formula  space group  theory  result  experimental value
ZrRuIn5  No. 123  r2SCAN  interband ε_2 at 3 eV 18; interband ε_2 at 5 eV 11  -
C10H8FNO4  No. 2  HSE06  calculated E_g 2.40 eV  -
Mg14ZnFeO16  No. 47  r2SCAN+U  ⟨V_Bader⟩(Mg) 4.5 Å³; ⟨V_Bader⟩(Zn) 8.4 Å³; ⟨V_Bader⟩(Fe) 9.0 Å³; ⟨V_Bader⟩(O) 13.8 Å³  -
NaGeS2  No. 10  r2SCAN  energy offset between the first and second valence bands 0.02 eV  -
MgTeCl6  No. 12  HSE06  calculated smallest valence-to-conduction band separation at the same k-point 3.69 eV; calculated electronic band gap E_g with SOC included 3.10 eV; calculated lowest direct bandgap including spin-orbit interaction 3.36 eV  -
Zn2Al  No. 139  r2SCAN  bulk modulus B_0 89 GPa  -
NaUCl6  No. 12  r2SCAN+rVV10  electric field gradient V_zz at Na -0.35 ×10²¹ V/m²; sodium electric field gradient (EFG) asymmetry parameter 0.45; Na NQCC (absolute value) 0.872 MHz; highest-frequency Na NQR line 0.450 MHz  -
CePaV2O8  No. 5  HSE06  calculated smallest valence-to-conduction band separation at the same k-point 1.52 eV; calculated electronic band gap E_g with SOC included 1.42 eV  -
fergusonite HoNbO4  -  r2SCAN  shear modulus 65.6 GPa; Young's modulus 173 GPa; Poisson coefficient 0.32; density ρ 7.35 g/cm^3; bulk modulus 156 GPa; universal anisotropy index A^U 0.81  bulk modulus = 185 GPa (fergusonite, monoclinic, 300 K, high-pressure powder XRD)
CaPdZn  No. 62  r2SCAN  g(E_F) 0.35 per eV per atom  -
La7Bi2SbN2  No. 139  r2SCAN+rVV10  interband ε_2 at 3 eV 11; interband ε_2 at 5 eV 10  -
rhombohedral CuFeO2  -  r2SCAN+U  basal-plane hole effective mass 2.8 m₀; effective hole mass along the crystallographic c axis 8.9 m₀  -
LiAcNbN3  No. 15  r2SCAN  ΔE_hull 9 meV atom⁻¹; crystal binding energy relative to isolated atoms 5.59 eV atom⁻¹; density ρ 7.31 g/cm^3; formation energy per atom including spin-orbit coupling -1.270 eV atom⁻¹  -
CoCu7  No. 225  r2SCAN  avg. Im ε_inter for λ from 800 to 2500 nm 52  -
In3SbTe2  No. 71  r2SCAN+rVV10  interband ε_2 at 3 eV 16; interband ε_2 at 5 eV 5.9  -
Ba2Pt6SiAs  No. 166  r2SCAN  mean Bader effective charge Q_B of Ba 1.38 e; mean Bader effective charge Q_B of Pt -0.70 e; mean Bader effective charge Q_B of Si 1.39 e; mean Bader effective charge Q_B of As 0.06 e  -